r2SCAN+rVV10 run on LiBiOS [P4/nmm] finished: net magnetic moment = 0.0 μB per atom
r2SCAN run on hexagonal K2GeF6 [P63mc, No. 186] finished: volume = 14 Å³ per atom [experiment: K2GeF6 (P-3m1): volume = 14.13 Å³/atom (diffraction)]
G₀W₀@r2SCAN run on rhombohedral NaLaSe2 (sodium lanthanum selenide) [R-3m, No. 166] finished: least direct gap by G0W0 from r2SCAN = 4.06 eV, excess of the least direct gap over the band gap by G0W0 from r2SCAN = 0.62 eV
r2SCAN run on monoclinic VO2F [Cc, No. 9] finished: electronic permittivity = 4.78, lowest optical vibration at Γ = 73 cm⁻¹, highest vibration at Γ, with the longitudinal shift = 1054 cm⁻¹, mean frequency of the polar vibrations = 164 cm⁻¹
r2SCAN run on tetragonal PdPb2 intermetallic [I4/mcm, No. 140] finished: formation energy = -0.2 eV per atom
r2SCAN run on Ca2AlNbO6 [R-3] finished: calculated band gap = 4.0 eV
Boltzmann equation in r2SCAN run on monoclinic TiAs2O7 [C2/c, No. 15] finished: share of the lattice thermal conductivity that is tunnelling between modes at 300 K by the Boltzmann equation in r2SCAN = 7 %, mean lattice thermal conductivity at 300 K by the Boltzmann equation in r2SCAN = 6.59 W/(m K), ratio of the best direction's lattice thermal conductivity to the worst's at 300 K by the Boltzmann equation in r2SCAN = 1.45, lattice thermal conductivity in its worst direction at 300 K by the Boltzmann equation in r2SCAN = 5.63 W/(m K), mean width of the phonons, as a share of their frequency, at 300 K by the Boltzmann equation in r2SCAN = 1.7 %, lattice thermal conductivity in r2SCAN at 300 K in grains of 20 nm = 3.0 W/(m K)
PBE run on SrBe2 [P6/mmm] finished: density = 2.78 g/cm³, energy above competing phases = 531 meV/atom, cohesive energy = 2.53 eV/atom, states at Fermi level = 0.88 per eV per atom